arsenic telluride (space group C2/m)
functional: LDA
volume: 26.7 Å³ per atom

Ba2SrTe3 (space group P-3m1)
functional: PBEsol
volume: 39.8 Å³ per atom

GaAlNAs (space group Pmn2₁)
functional: vdW-DF-cx
volume: 16.0 Å³ per atom

SrAgIn₂ (space group R3m)
functional: HSE06
volume: 29.1 Å³ per atom

tetragonal PbTiO3 (space group P4mm)
functional: MS-B86bl
remark: doubtful: it relaxed to a cell whose proportions differ from the given one's by over 8%
volume: 13.9 Å³ per atom
observed: volume = 12.66 Å³/atom (90 K, diffraction)

HgAl₂Se₂ (space group C2/m)
functional: SevenNet-0 (machine-learned potential)
remark: doubtful: it relaxed to a cell whose proportions differ from the given one's by over 8%
volume: 31.0 Å³ per atom

Sr₂ScTaO₆ (space group P4/mmm)
functional: PBEsol
volume: 13.1 Å³ per atom

Y₄Al₃GaO₁₂ (space group P1̄)
functional: SevenNet-0 (machine-learned potential)
volume: 10.7 Å³ per atom

CoAuIn (space group Imma)
functional: HSE06
volume: 18.1 Å³ per atom

HfNi₂Cu₃ (space group Cmmm)
functional: PBEsol
volume: 12.8 Å³ per atom

Cs₂CdGeCl₆ (space group Fm3̄m)
functional: HSE06
volume: 29.8 Å³ per atom

In₃Ga₂B₂P₇ (space group R3m)
functional: PBEsol
volume: 19.8 Å³ per atom